First-principles data

## CsTlO₂ (space group No. 160)
SOGGA results
lowest zone-center optical phonon frequency (negative if imaginary): 51.82 cm^-1

## B₇N₄P₃ (space group No. 119)
GFN1-xTB (tight binding) results
remark: doubtful
hole effective mass (harmonic mean over directions): 0.519 m_e

## delafossite PdCoO₂, +1% uniaxial strain along [0001]
DFT (PBEsol) results
remark: doubtful: two programs disagree under PBEsol
ω_p ∥ c: 0.404 eV
c-axis resistivity scaling figure of merit (ρ_0λ): 1279 10⁻¹⁶ Ω m²
experiment: PdCoO2 (R-3m): plasma energy 0.285 eV (along c, at room temperature, from a fit to reflectance spectra, on a single crystal)

## ZrSnO4 (space group I-4m2), +1.6% biaxial strain in the (001) plane
DFT (PBEsol) results
strain-induced change in total energy: 4.981 meV atom⁻¹
mean in-plane stress (negative in compression): 3.684 GPa